{"compound": "NbWMo2", "space_group": "Fm-3m", "method": "SevenNet-0 (machine-learned potential)", "lowest optical phonon frequency at Γ (imaginary shown as negative) [cm^-1]": 57.80}
{"compound": "BaMn₃SnO₉", "space_group": "P6̄c2, hexagonal", "method": "r²SCAN", "magnetic moment per atom [Bohr magnetons per atom]": 0.64}
{"compound": "InCrO₃", "space_group": "R3c, rhombohedral", "method": "GGA-PBE", "average volume per atom [Å³ per atom]": 11.3}
{"compound": "Sr₂LaNbO₆", "space_group": "I4/m, tetragonal", "method": "AM05", "remark": "doubtful", "hole effective mass mh* harmonically averaged over directions [m0]": 2.307}
{"compound": "W₂MoS₄Se₂", "space_group": "P3m1, trigonal", "system": "uniaxial strain ε = -1% along [0001]", "method": "GFN1-xTB (tight binding)", "hole effective mass mh* harmonically averaged over directions [m0]": 0.659, "strain energy [meV atom⁻¹]": 0.421, "tension-positive uniaxial stress [GPa]": -0.790}
{"compound": "eta2-AlCu", "method": "DFT-LDA", "average volume per atom [Å³ per atom]": 13.2, "measured": "volume 14.03 Å³/atom (diffraction)"}
{"compound": "SrLuGaO4", "space_group": "I4mm", "method": "MACE-MPA-0 (machine-learned potential)", "E_form [eV atom⁻¹]": -2.79}
{"compound": "CrPCl", "space_group": "P3m1, trigonal", "system": "at the lattice parameters of CrAsCl", "method": "DFT-LDA", "calculated bandgap [eV]": 0.00}
{"compound": "Li3Ni2O2F3", "space_group": "I4/mmm", "method": "PBE+U", "average volume per atom [Å³ per atom]": 8.9}
{"compound": "B32 LiCd", "method": "GGA-PBE", "DOS near EF (about ±0.2 eV) [states/eV per atom]": 0.333, "mean Fermi speed [10⁵ m/s]": 10.27}
{"compound": "MgZn5S6", "space_group": "Cm", "system": "at 4 GPa", "method": "GGA-PBE", "electron effective mass m* [m0]": 0.20}
{"compound": "Ti₂Ga", "space_group": "P6₃/mmc, hexagonal", "system": "uniaxial [112̄0] strain of +2%, laterally clamped", "method": "TPSS", "calculated bandgap [eV]": 0.00}
{"compound": "B4 MgO", "system": "+1% equibiaxial strain in (101̄0)", "method": "GGA-PBE", "remark": "without LO-TO splitting", "highest-frequency Γ mode without LO–TO splitting [cm^-1]": 519, "measured": "unstrained MgO (rocksalt, Fm-3m): highest zone-centre phonon 396 cm⁻¹ (single crystal, 300 K, infrared spectroscopic ellipsometry)"}
{"compound": "Co", "space_group": "Fm3̄m, cubic", "method": "GGA-PBEsol", "single-crystal elastic constant C12 [GPa]": 194.0, "single-crystal elastic constant C44 [GPa]": 169.0, "largest local magnetic moment (spin contribution) [μB]": 1.732, "Poisson's ratio (Hill)": 0.286, "vL (polycrystal) [km/s]": 6.564, "transverse sound velocity vt of the polycrystalline aggregate [km/s]": 3.592, "measured": "C12 160 GPa (298 K), C44 92 GPa (298 K), Poisson's ratio 0.337 (β (fcc), 298 K); Co (P63/mmc): transverse speed of sound 3000 m/s; Co (cubic close-packed (fcc), nanocrystalline, Fm-3m): ordered moment 1.8 μB (film, 21.6 nm, for Co, 300 K, SQUID magnetometry); Co (hcp, P63/mmc): longitudinal speed of sound 5798 m/s (polycrystal)"}
{"compound": "InGa₃N₃As", "space_group": "P3m1, trigonal", "method": "PET-OMAD-S (machine-learned potential)", "lowest optical phonon frequency at Γ (imaginary shown as negative) [cm^-1]": 60.65}
{"compound": "ordered Hf₀.₅Zr₀.₅Se₂", "system": "free-standing 2D crystal, uniaxial ε = -3% along the shortest lattice translation", "method": "GGA-PBEsol", "CBM depth below vacuum [eV]": 5.22}
{"compound": "InGa₂AlSb₄", "space_group": "Pm, monoclinic", "method": "GW (G₀W₀@PBEsol)", "calculated bandgap [eV]": 0.78}
{"compound": "Na₅LiSe₆", "space_group": "P6̄2m, hexagonal", "method": "PET-MAD-S 1.6 (machine-learned potential)", "average volume per atom [Å³ per atom]": 25.0}
{"compound": "PbSi2CGe2", "space_group": "P3m1", "system": "on the lattice of SnSi2CGe2", "method": "GGA-PBE", "DOS near EF (about ±0.2 eV) [states/eV per atom]": 0.282}
{"compound": "LiZnPO₄", "space_group": "I4̄, tetragonal", "system": "uniaxial strain ε = +2% along [001]", "method": "PET-OMat-S (machine-learned potential)", "average volume per atom [Å³ per atom]": 12.3, "measured": "unstrained LiZnPO4 (Cc): volume 12.02 Å³/atom (diffraction)"}
{"compound": "Si₂CGe", "space_group": "P3m1, trigonal", "method": "GGA-PBE", "E_form [eV atom⁻¹]": 0.39}
{"compound": "SrGaGeH", "space_group": "P3m1, trigonal", "system": "+1% equibiaxial strain in (101̄0)", "method": "GGA-PBE", "remark": "without LO-TO splitting", "highest-frequency Γ mode without LO–TO splitting [cm^-1]": 1081}
{"compound": "ordered PbSe₀.₅Te₀.₅", "space_group": "R3̄m, rhombohedral", "system": "+0.5% equibiaxial strain in (0001)", "method": "GGA-PBE", "a-axis lattice constant [Å]": 4.533, "c lattice constant [Å]": 21.99, "ρ [g/cc]": 7.908, "mean distance to the closest neighbouring atom [Å]": 3.162, "d_min(Se–first shell) [Å]": 3.129, "first-shell Se bond distance (max.) [Å]": 3.129}
{"compound": "InS", "space_group": "I4/mcm, tetragonal", "system": "uniaxial strain ε = -0.75% along [001]", "method": "HSE06@PBE", "calculated bandgap [eV]": 0.75, "measured": "unstrained InS (β, orthorhombic, Pnnm): band gap 2.07 eV (indirect)"}
{"compound": "HfZr₂SnO₈", "space_group": "Amm2, orthorhombic", "method": "SCAN", "calculated bandgap [eV]": 3.41}
{"compound": "AuI", "space_group": "P4₂/ncm, tetragonal", "method": "GLLB-SC", "hole effective mass mh* harmonically averaged over directions [m0]": 0.513}
{"compound": "Ba2ZrRuO6", "space_group": "P4/mmm", "method": "GGA-PBEsol", "remark": "not the ground state; doubtful", "largest local magnetic moment (spin contribution) [μB]": 0.476}
{"compound": "CdFeO₂", "space_group": "Pmmm, orthorhombic", "method": "LDA+U", "magnetic moment per atom [Bohr magnetons per atom]": 0.00}
{"compound": "Hf₂ZrTiO₈", "space_group": "Pmm2, orthorhombic", "method": "GGA-PBE", "calculated min. direct gap [eV]": 2.324}
{"compound": "AgCrSe₂", "space_group": "R3m, rhombohedral", "system": "collinear AFM, moments changing sign from one (101̄1) plane to the next", "method": "HSE03", "calculated bandgap [eV]": 0.92, "measured": "AgCrSe2 (ordered layered phase, R3m): band gap 0.5 eV (single crystal, optical conductivity from reflectivity)"}
{"compound": "WRu3O8", "space_group": "Pmmm", "system": "+0.5% biaxial strain in the (001) plane", "method": "r²SCAN", "calculated bandgap [eV]": 0.00}
{"compound": "ZnSe", "space_group": "F4̄3m, cubic", "system": "at the lattice parameters of ZnS", "method": "GGA-PBEsol", "direction-averaged optical dielectric constant": 7.169, "measured": "unstrained ZnSe (phase not stated): electronic permittivity 5.9 (optical dielectric constant)"}